DFT results

Formula, Symmetry, System, experiment, Method, Remark, Result
spinel Rh2MgO4, -, "temperature: 300, mass of: Rh, mass: 58.9", -, "Boltzmann equation in r2SCAN, with Rh's mass set to 58.9", -, "mean lattice thermal conductivity at 300 K by the Boltzmann equation in r2SCAN, with one element's mass changed 58.93 W/(m K); lattice thermal conductivity in its best direction at 300 K by the Boltzmann equation in r2SCAN, with one element's mass changed 58.93 W/(m K); lattice thermal conductivity in its worst direction at 300 K by the Boltzmann equation in r2SCAN, with one element's mass changed 58.93 W/(m K); ratio of the best direction's lattice thermal conductivity to the worst's at 300 K by the Boltzmann equation in r2SCAN, with one element's mass changed 1.00; mean lattice thermal conductivity with one isotope of each element at 300 K by the Boltzmann equation in r2SCAN, with one element's mass changed 60.23 W/(m K); mean width of the phonons, as a share of their frequency, at 300 K by the Boltzmann equation in r2SCAN, with one element's mass changed 0.41 %"
Mn3Be2Ge3, Cmcm, -, -, r²SCAN, -, volume 13.5 Å³ per atom
Hf3YC4, Pm-3m, (211) slab, -, r²SCAN, -, surface energy 2.09 J/m²
Y4Al4O11, P1, -, -, HSE, -, calculated least direct gap 3.01 eV; calculated band gap with spin-orbit coupling 2.77 eV
Ir4RuTe6Se4, C2/m, (510) slab, -, r2SCAN+rVV10, -, surface energy 0.97 J/m²
CaAlO4B, C2/c, -, -, r²SCAN, -, bulk modulus 94 GPa
rhombohedral NbScPb2O6, R3, -, "NbScPb2O6 (alloy, Pm-3m): band gap 3.2 eV (optical absorption edge)", HSE, -, calculated least direct gap 4.09 eV; calculated band gap with spin-orbit coupling 3.80 eV; density 7.89 g/cm³
TlHf3C2, P63/mmc, -, -, GGA-PBEsol, -, net magnetic moment 0.00 μB per atom
Co2MgO4, P4122, "temperature: 300, mass of: Co, mass: 27.0", -, "Boltzmann equation in r2SCAN, with Co's mass set to 27", -, "mean width of the phonons, as a share of their frequency, at 300 K by the Boltzmann equation in r2SCAN, with one element's mass changed 0.50 %; share of the lattice thermal conductivity that is tunnelling between modes at 300 K by the Boltzmann equation in r2SCAN, with one element's mass changed 1.92 %; share of the heat-carrying phonons' scattering that is by four-phonon collisions at 300 K by the Boltzmann equation in r2SCAN, with one element's mass changed 3.3 %; free path beyond which half of the heat is carried at 300 K by the Boltzmann equation in r2SCAN, with one element's mass changed 112.1 nm"
OF9P, P63, -, -, HSE, -, calculated least direct gap 2.62 eV
WNbLiO6, R3, -, -, "r2SCAN, for one domain at 0 K", -, size of the longitudinal piezoelectric coefficient d along c 9.6 pC/N
PtNiP4, P21/c, -, -, r2SCAN+rVV10, -, net magnetic moment 0.00 μB per atom
VMgLiO4, Imma, -, -, r2SCAN+U, -, shear modulus 72 GPa; Young's modulus 181 GPa
V4CsS8, C2, -, -, r²SCAN, or more, electron mass in the heaviest direction 50 mₑ; hole mass in the heaviest direction 50 mₑ
Hg5SeS4, P3m1, -, -, r2SCAN+rVV10, -, shear modulus 13 GPa; Young's modulus 36 GPa
Sc2Cu3Zn8Al6, R-3m, -, -, GGA-PBEsol, -, formation energy -0.24 eV per atom
rhombohedral BN, -, "temperature: 300, carriers: holes, doping: 19", -, r²SCAN, -, "polar phonon's effective energy 138 meV; longitudinal modulus, as AMSET was given it 255 GPa"
MgLi2Se2, R3m, -, -, r2SCAN+rVV10, -, bulk modulus 42 GPa
ZnCd3Au4, P4/mmm, -, -, "r2SCAN, from the Fermi surface", -, mean plasma frequency 8.35 eV
SnTi3O8, Immm, -, -, DD-r2SCANH with spin-orbit coupling, -, calculated band gap 3.68 eV
KMgAlAs2, Cccm, -, -, HSE, -, calculated least direct gap 2.30 eV; density 3.08 g/cm³; energy above competing phases -17 meV/atom
Sc2PbSe4, P2/m, -, Sc2PbSe4 (orthorhombic): density 5.9808 g/cm³ (calculated from X-ray cell), HSE, -, calculated least direct gap 2.03 eV; density 5.42 g/cm³
Al2FeMn, Fm-3m, no spin, -, r²SCAN, -, calculated band gap 0.00 eV
NiZr3O, Cmcm, spin-orbit: if heavy, -, r²SCAN, -, "resistivity at 300 K of a square wire 8 nm wide in r2SCAN, with any correction for spin-orbit coupling 60.6 μΩ cm"